Computed values

Q: What does DFT-LDA give for rhombohedral As2GeSTe3 (R3m) (remark: without LO-TO splitting)?
A: The highest zone-center phonon is 234 cm⁻¹.

Q: What does DFT (PBEsol) give for trigonal K3NaO8S2 (P-3m1) (ε_biax = +1.2% in the (10-10) plane) (remark: without LO-TO splitting)?
A: The highest zone-center phonon is 1155 cm⁻¹.

Q: What does PET-OMat-S (machine-learned potential) give for BaZrTe3 (P63/mmc) (remark: without LO-TO splitting)?
A: The highest zone-center phonon is 220 cm⁻¹.

Q: What does vdW-DF-cx give for trigonal zinc silicon nitride (ZnSiN2) (P3m1) (ε_biax = +1.5% in the (0001) plane) (remark: without LO-TO splitting)?
A: The highest zone-center phonon is 976 cm⁻¹.

Task: estimate the GFN1-xTB (tight binding) result for columbite titania (uniaxially strained by +0.5% along [001]) (remark: without LO-TO splitting).
Answer: highest zone-center phonon 705 cm⁻¹
In the lab, unstrained TiO2 (rutile, P42/mnm) shows a highest zone-centre phonon of 826 cm⁻¹ (B2g, highest Raman-active mode).

Q: What does GFN1-xTB (tight binding) give for trigonal platinum(IV) sulfide (PtS2) (P-3m1) (remark: without LO-TO splitting)?
A: The highest zone-center phonon is 258 cm⁻¹.
As measured, PtS2 (P-3m1) has a highest zone-centre phonon of 343 cm⁻¹ (film, Raman).

Task: estimate the SevenNet-l3i5 (machine-learned potential) result for rhombohedral AgIn2Sn (R3m) (remark: without LO-TO splitting).
Answer: highest zone-center phonon 130 cm⁻¹

Q: What does r2SCAN meta-GGA give for tetragonal Pd2Si2Th (I4/mmm) (ε_biax = +1.6% in the (001) plane) (remark: without LO-TO splitting)?
A: The highest zone-center phonon is 410 cm⁻¹.

Task: estimate the DFT-LDA result for CuPt-ordered AlAs2Ga (remark: without LO-TO splitting).
Answer: highest zone-center phonon 364 cm⁻¹

Task: estimate the DFT (PBE) result for wurtzite aluminum nitride (uniaxially strained by +1.6% along [0001]) (remark: without LO-TO splitting).
Answer: highest zone-center phonon 693 cm⁻¹
Experimentally, AlN (F-43m) has a highest zone-centre phonon of 646 cm⁻¹ (film, infrared spectroscopic ellipsometry).

Q: What does DFT-LDA give for MgGeN2 (R3m) (remark: doubtful; without LO-TO splitting)?
A: The highest zone-center phonon is 838 cm⁻¹.

Q: What does PET-OMAD-S+D3(BJ) (machine-learned potential) give for TiWO5 (I4mm) (remark: without LO-TO splitting)?
A: The highest zone-center phonon is 1023 cm⁻¹.

Task: estimate the r2SCAN+D3(BJ) result for trigonal SeTeW (P-3m1) (ε_biax = +1% in the (0001) plane) (remark: without LO-TO splitting).
Answer: highest zone-center phonon 282 cm⁻¹

Q: What does DFT (PBE) give for hcp magnesium metal (P63/mmc) (ε_biax = -2% in the (0001) plane) (remark: without LO-TO splitting)?
A: The highest zone-center phonon is 258 cm⁻¹.
When unstrained Mg (hcp, P63/mmc) is measured, the highest zone-centre phonon is 7.23 THz (290 K, Γ3+ mode, from force-constant fit to measured phonon data).

Task: estimate the MACE-MPA-0+D3(BJ) (machine-learned potential) result for rhombohedral Al2LaLuO6 (R32) (remark: without LO-TO splitting).
Answer: highest zone-center phonon 765 cm⁻¹

Task: estimate the DFT (PBEsol) result for MoNi (P4/mmm) (remark: without LO-TO splitting).
Answer: highest zone-center phonon 247 cm⁻¹

Q: What does DFT-LDA give for tetragonal InN3Sc2 (I4/mmm) (remark: without LO-TO splitting)?
A: The highest zone-center phonon is 589 cm⁻¹.

Q: What does PET-MAD-S 1.6+D3(BJ) (machine-learned potential) give for monoclinic Bi2S3Sb2Te3 (Cm) (remark: without LO-TO splitting)?
A: The highest zone-center phonon is 245 cm⁻¹.

Task: estimate the PET-MAD-S 1.6 (machine-learned potential) result for fluorite-type cobalt disilicide (biaxially strained by +1.6% in the (110) plane, cell otherwise fixed) (remark: without LO-TO splitting).
Answer: highest zone-center phonon 291 cm⁻¹

Q: What does DFT (PBEsol) give for Li2SrGa2 (I4/mmm) (+1% biaxial strain in the (001) plane) (remark: without LO-TO splitting)?
A: The highest zone-center phonon is 346 cm⁻¹.

Task: estimate the MACE-MPA-0 (machine-learned potential) result for monoclinic O10SbTa2V (Pm) (remark: without LO-TO splitting).
Answer: highest zone-center phonon 847 cm⁻¹

Task: estimate the SevenNet-l3i5 (machine-learned potential) result for CsB3C5 (Amm2) (remark: without LO-TO splitting).
Answer: highest zone-center phonon 1349 cm⁻¹

Q: What does DFT (PBE) give for tetragonal GeSi6Sn (P-42m) (pressurized to 1.5 GPa) (remark: without LO-TO splitting)?
A: The highest zone-center phonon is 468 cm⁻¹.

Q: What does revPBE give for TlAlAs2 (P4/mmm) (at 3 GPa) (remark: without LO-TO splitting)?
A: The highest zone-center phonon is 221 cm⁻¹.

Task: estimate the SevenNet-0+D3(BJ) (machine-learned potential) result for zinc-blende InP (F-43m) (remark: without LO-TO splitting).
Answer: highest zone-center phonon 278 cm⁻¹
When it is measured, the highest zone-centre phonon is 302 cm⁻¹ (zinc blende, confocal micro-Raman).

Task: estimate the PET-OMat-S (machine-learned potential) result for In2O (Pn-3m) (remark: without LO-TO splitting).
Answer: highest zone-center phonon 250 cm⁻¹

Q: What does DFT (PBEsol) give for hunchunite (Au2Pb) (ε_biax = -2% in the (001) plane) (remark: without LO-TO splitting)?
A: The highest zone-center phonon is 192 cm⁻¹.

Q: What does SevenNet-l3i5 (machine-learned potential) give for Nb4BPS2 (P-3m1) (remark: without LO-TO splitting)?
A: The highest zone-center phonon is 570 cm⁻¹.

Task: estimate the DFT (PBEsol) result for Ga3AlP4 (P3m1) (remark: without LO-TO splitting).
Answer: highest zone-center phonon 443 cm⁻¹

Q: What does DFT (PBE) give for trigonal As2Ga3InSb2 (P3m1) (ε_biax = +0.8% in the (0001) plane) (remark: without LO-TO splitting)?
A: The highest zone-center phonon is 233 cm⁻¹.

Task: estimate the DFT (PBEsol) result for B2 ruthenium aluminide (ε_biax = +2% in the (111) plane) (remark: without LO-TO splitting).
Answer: highest zone-center phonon 334 cm⁻¹

Task: estimate the DFT (PBEsol) result for HgZnS2 (P3m1) (on the lattice of HgZnSe2) (remark: without LO-TO splitting).
Answer: highest zone-center phonon 259 cm⁻¹